DFT results

HSE03 predicts that HfSnPtSe6 (space group P3m1) (on the lattice of TiSnPtSe6) has a calculated lowest direct band-gap energy E<sub>dir</sub> of 1.494 eV.
HSE06 gives SnSrN<sub>2</sub>O<sub>8</sub> (space group No. 12) a calculated lowest direct band-gap energy E<sub>dir</sub> of 4.796 eV.
HSE06+D3 gives C<sub>10</sub>H<sub>7</sub>P<sub>3</sub> (space group No. 2) a calculated lowest direct band-gap energy E<sub>dir</sub> of 2.649 eV.
HSE06+D3 predicts that C6H8N2O2 (space group P21/c) (+2% biaxial strain in the (010) plane, other dimensions held) has a calculated lowest direct band-gap energy E<sub>dir</sub> of 3.397 eV, an energy difference ΔE with respect to the unstrained lattice of 0.322 meV per atom and a direction-averaged in-plane stress σ<sub>ip</sub> (positive for tension) of 0.619 GPa.
Measurements on unstrained Y2O3 (cubic, Ia-3) find a band gap of 5.6 eV. rev-vdW-DF2 gives Y<sub>2</sub>O<sub>3</sub> (space group No. 61) (on the lattice of In2O3) a calculated lowest direct band-gap energy E<sub>dir</sub> of 4.744 eV.
r2SCAN+D3(BJ) predicts that AgC<sub>4</sub>N<sub>3</sub> (space group No. 46) has a calculated lowest direct band-gap energy E<sub>dir</sub> of 3.706 eV.
DD-PBE0 predicts that C5H12Cl2N4OZn (space group P-1) (at 1.5 GPa) has a calculated lowest direct band-gap energy E<sub>dir</sub> of 7.490 eV.
As measured, ZnTe (P63mc) has a band gap of 2.3 eV (nanostructure, micro-photoluminescence of single nanowires at room temperature). GLLB-SC predicts that hexagonal ZnTe (space group No. 186) has a calculated lowest direct band-gap energy E<sub>dir</sub> of 1.903 eV.
sX-LDA gives Si<sub>2</sub>CP<sub>4</sub> (space group No. 41) (+5.4% shear strain between [010] and [100]) a calculated lowest direct band-gap energy E<sub>dir</sub> of 0.929 eV.
As measured, Sb2O3 (orthorhombic, Pccn) at ambient pressure has an optical gap of 3.3 eV. LDA (VWN) predicts that Sb<sub>2</sub>O<sub>3</sub> (space group No. 11) (at 4 GPa) has a calculated lowest direct band-gap energy E<sub>dir</sub> of 2.612 eV.
HSE06 predicts that Au<sub>2</sub>K<sub>3</sub>Br<sub>5</sub> (space group No. 139) has a calculated lowest direct band-gap energy E<sub>dir</sub> of 2.312 eV.
r2SCAN predicts that TiSi<sub>4</sub>C<sub>5</sub> (space group No. 160) (-1% uniaxial strain along [1-100]) has a calculated lowest direct band-gap energy E<sub>dir</sub> of 1.440 eV.